Simulation summary

Task: estimate the r2SCAN+U result for orthorhombic Cr2GeO4F2 (Pnma, #62).
Answer: linear pressure coefficient of Eg 21.5 meV/GPa, calculated bandgap volume deformation potential αV -2.62 eV, calculated dE_g^dir/d ln V -2.79 eV, logarithmic derivative of the magnetic moment with respect to volume 0.09 and K 122 GPa

Task: estimate the r2SCAN+U result for monoclinic Li4PbMnO6 (C2, #5).
Answer: linear pressure coefficient of Eg 10.9 meV/GPa, calculated bandgap volume deformation potential αV -0.99 eV, calculated dE_g^dir/d ln V -1.05 eV, logarithmic derivative of the magnetic moment with respect to volume 0.19 and K 90.7 GPa

Task: estimate the r2SCAN+U result for cubic Cs2NaFeF6 (Fm-3m, #225).
Answer: linear pressure coefficient of Eg -4.8 meV/GPa, calculated bandgap volume deformation potential αV 0.20 eV, calculated dE_g^dir/d ln V 0.20 eV, logarithmic derivative of the magnetic moment with respect to volume 0.00 and K 42.5 GPa

Q: What does DFT (r2SCAN) give for triclinic In2O(PO4) (P-1, #2)?
A: The linear pressure coefficient of Eg is 69.1 meV/GPa, the calculated bandgap volume deformation potential αV is -6.51 eV, the calculated dE_g^dir/d ln V is -7.51 eV and the K is 94.3 GPa.

Measurements on GaTe (C2/m) find a bulk modulus of 30 GPa (lattice constants under pressure).
Q: What does r2SCAN+rVV10 give for ε-GaTe?
A: The linear pressure coefficient of Eg is -207 meV/GPa, the calculated bandgap volume deformation potential αV is 4.64 eV, the calculated dE_g^dir/d ln V is 1.32 eV and the K is 22.4 GPa.

Q: What does r2SCAN+U give for BaMnFeF7 (P21/c)?
A: The linear pressure coefficient of Eg is -31.3 meV/GPa, the calculated bandgap volume deformation potential αV is 1.77 eV, the calculated dE_g^dir/d ln V is 1.71 eV, the logarithmic derivative of the magnetic moment with respect to volume is 0.04 and the K is 56.5 GPa.

Q: What does r2SCAN+U give for Bi2FeInO6 (R3)?
A: The linear pressure coefficient of Eg is -5.0 meV/GPa, the calculated bandgap volume deformation potential αV is 0.47 eV, the calculated dE_g^dir/d ln V is 0.65 eV, the logarithmic derivative of the magnetic moment with respect to volume is 0.03 and the K is 94.3 GPa.

Task: estimate the DFT (r2SCAN) result for trigonal CaNbSbO6 (P-31c, #163).
Answer: linear pressure coefficient of Eg 11.2 meV/GPa, calculated bandgap volume deformation potential αV -1.06 eV, calculated dE_g^dir/d ln V -1.10 eV and K 94.2 GPa